Compound & Space group & Case & Functional & Result & observed \\
\hline
MgAl2O4 spinel & Fd-3m & -3% uniaxial strain along [001] & PBE+D3(BJ) & calculated smallest direct gap 5.320 eV & - \\
B2 TiRu & Pm-3m & - & PBEsol & bulk elastic modulus 235 GPa & - \\
CrMo3 & Fm-3m, cubic & - & PBEsol & cell volume per atom 14 Å^3/atom & - \\
PbGaSiH & P3m1, trigonal & - & PBE & E_f 0.3 eV per atom & - \\
antifluorite Mg2Sn & Fm-3m & - & MACE-MPA-0 (machine-learned potential) & cell volume per atom 26 Å^3/atom & volume 25.80 Å³/atom (diffraction) \\
3C-SiC & F-43m & -3% uniaxial strain along [001] & PET-OMAD-S (machine-learned potential) & strain energy E_s 8.390 meV atom⁻¹; tension-positive uniaxial stress -8.466 GPa & - \\
ordered Sr0.5Ca0.5O & P4/mmm, tetragonal & - & TPSS & energy of mixing ΔE_mix (reference states: SrO and CaO, both in space group Fm-3m) 52.57 meV atom⁻¹ & - \\
2H-Si0.5Ge0.5 & - & -2.4% biaxial strain parallel to (0001) & PBEsol & polycrystalline transverse sound velocity 3.786 km/s; elastic-constant Debye temperature T_D 458.2 K & - \\